With r²SCAN+DMFT at 600 K with a fixed double counting, paramagnetic, we obtain for orthorhombic CuTiGe in Pnma, #62 a paramagnet's gap by DMFT of 0.0 eV, a mass enhancement by DMFT of 1.20, an electronic heat capacity coefficient γ by DMFT, per formula unit of 5.0 mJ/(mol K²), a largest instantaneous local moment along one axis by DMFT of 1.62 μB and a paramagnet's largest lasting local moment along one axis by DMFT of 0.20 μB. Calculations on CaF2-type Ga<sub>2</sub>Pt with DFT-HSE06 yield a theoretical band gap of 0.00 eV. Measurements on it find a band gap of 0 eV (CaF2 type, a metal, no gap). With r²SCAN+U, we obtain for triclinic Fe<sub>2</sub>MgBa<sub>2</sub>B<sub>2</sub>P<sub>4</sub>O<sub>18</sub> in P1, #1 a theoretical least direct gap of 3.56 eV. With DFT-r2SCAN, we obtain for orthorhombic Si<sub>2</sub>Se in Imma, #74 a net moment of 0.00 μB per atom. With DFT-r2SCAN, we obtain for orthorhombic Ir<sub>4</sub>WV<sub>3</sub> in Cmmm, #65 a density of 16.39 g/cm³, an energy above competing phases of 40 meV/atom, a cohesive energy of 6.80 eV/atom and a states at Fermi level of 0.74 per eV per atom. Calculations on tetragonal AlFe<sub>3</sub>Li<sub>4</sub>O<sub>8</sub> in P-4m2, #115 with DFT-HSE06 yield a theoretical band gap of 3.62 eV. With DFT-HSE06, we obtain for PrVO3 in Pnma (remark: 4f levels left out) a theoretical least direct gap of 2.78 eV. With DFT-r2SCAN, we obtain for cubic InNiDy<sub>4</sub> in F-43m, #216 a volume of 25.6 Å³ per atom. Calculations on the (2-1-13) surface of Mn3CoSi4 in R3 with DFT-r2SCAN yield a surface energy of 1.94 J/m². With DFT-HSE06, we obtain for monoclinic Bi<sub>6</sub>TiO<sub>16</sub>P<sub>2</sub> in C2, #5 an energy of formation of -1.80 eV per atom. With DFT-r2SCAN, we obtain for tetragonal MnTiH<sub>4</sub> in P4/mmm, #123 an energy of formation of -0.29 eV per atom. With r²SCAN+U, we obtain for tetragonal Cr<sub>2</sub>PdO<sub>6</sub> in P4<sub>2</sub>/mnm, #136 a bulk modulus of 242 GPa. Calculations on α-quartz SiO<sub>2</sub> with DFT-r2SCAN yield a theoretical band gap of 6.59 eV. In experiments on SiO2 (P3221), the band gap is 9.0 eV (quartz, approximate). With the RPA on formation and cohesion (on r²SCAN's orbitals), we obtain for tetragonal Ga<sub>4</sub>Au<sub>3</sub>Sr in P4/mmm, #123 a cohesive energy by the RPA of 3.21 eV per atom and a formation energy by the RPA of -0.428 eV per atom. With r²SCAN+rVV10, we obtain for orthorhombic Hg<sub>2</sub>PdEu in Cmcm, #63 (remark: the magnetic order is undecided) a net moment of 0.00 μB per atom. Calculations on tetragonal ZnBa<sub>2</sub> in I4/mmm, #139 with the RPA on formation and cohesion (on r²SCAN's orbitals) yield a cohesive energy by the RPA of 1.71 eV per atom and a formation energy by the RPA of -0.14 eV per atom. Calculations on tetragonal ZrPbO<sub>4</sub> in I4<sub>1</sub>/a, #88 with DFT-r2SCAN yield a bulk modulus of 172 GPa. Calculations on rhombohedral FeCuBi<sub>2</sub>O<sub>6</sub> in R3, #146 with r²SCAN+U (remark: not an altermagnet) yield a spin polarisation of a current along its best direction of 0.00 %, a largest altermagnetic splitting of 0.00 eV and a mean altermagnetic splitting of 0.000 eV. With DFT-r2SCAN, we obtain for monoclinic Mn<sub>5</sub>NdSr<sub>4</sub>O<sub>15</sub> in C2/m, #12 a bulk modulus of 190 GPa. Calculations on rhombohedral BiScB<sub>2</sub>O<sub>6</sub> in R-3, #148 with DFT-HSE06 yield a theoretical band gap of 5.16 eV. With r²SCAN+DMFT at 600 K, we obtain for monoclinic Ni<sub>5</sub>O<sub>12</sub>As<sub>2</sub> in C2/m, #12 a magnetic ions' share of the states at the poorer edge of the gap by DMFT, taken as 0 if there is no gap or a wide band sets it of 0.00 %. Calculations on a (211) slab of cubic InTi<sub>3</sub>O in Pm-3m, #221 with DFT-r2SCAN yield a surface energy of 1.59 J/m². With r²SCAN+rVV10, we obtain for rock salt YN in Fm-3m, #225 a net moment of 0.00 μB per atom. With r²SCAN+rVV10, we obtain for a (100) slab of orthorhombic F in Cmce, #64 a surface energy of 0.09 J/m². Calculations on tetragonal Au<sub>2</sub>Y in I4/mmm, #139 with DFT-r2SCAN yield an energy of formation of -0.92 eV per atom. Experimentally, it has a formation enthalpy of -253.8 kJ/mol (high-temperature direct synthesis calorimetry). Calculations on the (112) surface of AgFe2GaTe4 in I-42m with r²SCAN+rVV10 yield a surface energy of 0.47 J/m². Calculations on a (100) slab of triclinic CaAs<sub>2</sub>P in P-1, #2 with r²SCAN+rVV10 yield an ionization potential of 3.63 eV. With DFT-HSE06, we obtain for cubic MnBa<sub>2</sub>TeO<sub>6</sub> in Fm-3m, #225 a theoretical band gap of 2.13 eV. With the RPA on formation and cohesion (on r²SCAN's orbitals), we obtain for orthorhombic PdMg<sub>2</sub>Ca in Cmcm, #63 a cohesive energy by the RPA of 2.43 eV per atom and a formation energy by the RPA of -0.46 eV per atom. With r²SCAN+rVV10, we obtain for PrInO3 in Pnma (remark: 4f moments left out) a net moment of 0.00 μB per atom. Calculations on orthorhombic CdSr<sub>2</sub>As<sub>2</sub> in Cmc2<sub>1</sub>, #36 with G₀W₀@r²SCAN (with r²SCAN's spin-orbit coupling added) yield a theoretical least direct gap by G0W0 with spin-orbit coupling of 1.37 eV and a theoretical excess of the least direct gap over the band gap by G0W0 with spin-orbit coupling of 0.00 eV. Calculations on tetragonal Ga<sub>4</sub>ZnMn<sub>5</sub> in P4/mmm, #123 with DFT-r2SCAN yield a volume of 14.1 Å³ per atom.